DFT results

Q: What does DFT (PBE) give for K2TaAsO6 [Fm-3m]?
A: The enthalpy of formation is -1.93 eV atom⁻¹.

Task: estimate the PBE+D3(BJ) result for a two-dimensional (2D) nanosheet of arsenous iodide [P3̄1m] (1 layer).
Answer: average nearest-neighbor distance 2.871 Å, thickness excluding van der Waals radii 3.364 Å and lattice constant a 7.104 Å

Task: estimate the DFT (PBE) result for InGaAlN3 [Cm].
Answer: volume per atom 12.7 Å³/atom

Q: What does DFT (PBEsol) give for a neutral V-on-Mo antisite in VMoB4 [Pmmm] (24-atom cell)?
A: The average outward displacement of the defect's nearest neighbors is -0.031 Å and the maximum change in position of a host atom is 0.036 Å.

Task: estimate the DFT (PBE) result for the neutral O vacancy (Vac_{O}) (site 6 of 8) in VTiHf₂O₈ [Pm] (24-atom cell).
Answer: average outward displacement of the defect's nearest neighbors -0.130 Å and maximum change in position of a host atom 0.358 Å

Q: What does DFT (PBEsol) give for AgCo₂Ir [Pmmm]?
A: The K0 is 182 GPa.

Task: estimate the DFT (PBEsol) result for ordered Cd₀.₅Mg₀.₅S [P3m1].
Answer: calculated smallest valence-to-conduction band gap at the same k-point 1.898 eV

Task: estimate the DFT (r2SCAN) result for NbTa₃C₂N₂ [I4/mmm].
Answer: calculated density 13.11 g cm⁻³, average nearest-neighbor distance 2.210 Å, lattice constant a 4.431 Å, c 8.873 Å, average distance between Nb and its 6 nearest neighbours 2.222 Å and average distance between Ta and its 6 nearest neighbours 2.215 Å

Task: estimate the DFT (PBEsol) result for costibite cobalt sulfoantimonide [Pmn2₁].
Answer: lattice constant a 3.580 Å, lattice constant b 4.788 Å, c 5.754 Å, calculated density 7.165 g cm⁻³, average nearest-neighbor distance 2.313 Å and shortest interatomic distance d_min 2.241 Å
As measured, it has a = 3.608, b = 4.873, c = 5.852 Å (diffraction, on the paper's own axes) and a density of 6.89 g/cm³ (costibite, calculated from X-ray cell).

Q: What does DFT (PBEsol) give for the (110) surface of Al₃Cu₂Ag [P2/m] (9.5 Å film)?
A: The electron work function is 4.34 eV.

Q: What does PET-OMat-S (machine-learned potential) give for the neutral N vacancy (VN) (site 4 of 4) in Sc₅GaN₆ [P6̄m2] (36-atom cell, from the pure elements)?
A: The formation energy is 2.01 eV.

Task: estimate the AM05 result for a (111) surface slab of Zn₃Nb (about 9 Å thick, with Ag for the outermost Zn).
Answer: electron work function 4.52 eV

Task: estimate the DFT (PBEsol) result for Al₆As₃SbP₂ [Cm].
Answer: lattice constant a 6.962 Å, lattice constant b 12.07 Å, c 6.958 Å, calculated density 3.435 g cm⁻³, average nearest-neighbor distance 2.424 Å and cell angle beta (conventional cell) 109.4 °

Task: estimate the AM05 result for the (100) surface of MoCoNiCu [I-4m2] (3.6 Å film).
Answer: electron work function 4.10 eV

Task: estimate the DFT (PBEsol) result for the (010) surface of WMo2 [Fmmm] (6.7 Å film).
Answer: average nearest-neighbor distance 2.656 Å, slab thickness between the outermost nuclei 4.298 Å and shortest interatomic distance d_min 2.654 Å

Q: What does SevenNet-0 (machine-learned potential) give for Ru2CoAl3 [Cmmm]?
A: The volume per atom is 13.1 Å³/atom.

Task: estimate the DFT (PBEsol) result for a N dopant on an O site (NO) in lithium indate [R3̄m] (1 in 14).
Answer: energy of substitution 5.04 eV

Task: estimate the PET-OMat-S (machine-learned potential) result for In₂Sc₂Y₄SN₇ [Cm] (close pair).
Answer: energy change ΔE on forming the pair from isolated defects -0.260 eV

Q: What does DFT-LDA give for a two-dimensional (2D) nanosheet of ordered In₀.₅Ga₀.₅S [R3m] (2 layers) (remark: doubtful)?
A: The electron affinity χ is 4.14 eV.

Task: estimate the rev-vdW-DF2 result for hP12-tungsten diboride.
Answer: near-Fermi-level density of states (DOS, window half-width ≈ 0.4 eV) 0.284 states/eV per atom

Task: estimate the HSE06@PBE result for the (001) surface of anatase-type ZrO2 [I41/amd] (13.3 Å film).
Answer: calculated smallest valence-to-conduction band gap at the same k-point 5.261 eV
Experiment gives bulk ZrO2 (monoclinic, P21/c) a smallest direct gap of 5.3 eV (electron energy loss spectroscopy).

Q: What does DFT (PBEsol) give for ZnLi₃Pt₃Ge [Pmm2]?
A: The near-Fermi-level density of states (DOS, window half-width ≈ 0.4 eV) is 0.383 states/eV per atom.

Q: What does PET-MAD-S 1.6 (machine-learned potential) give for HfGeSi₄N₈ [I4̄]?
A: The enthalpy of formation is -1.05 eV atom⁻¹.

Q: What does AM05 give for a (111) film of Au (about 12 Å thick, with Fe for the outermost Au)?
A: The electron work function is 4.41 eV.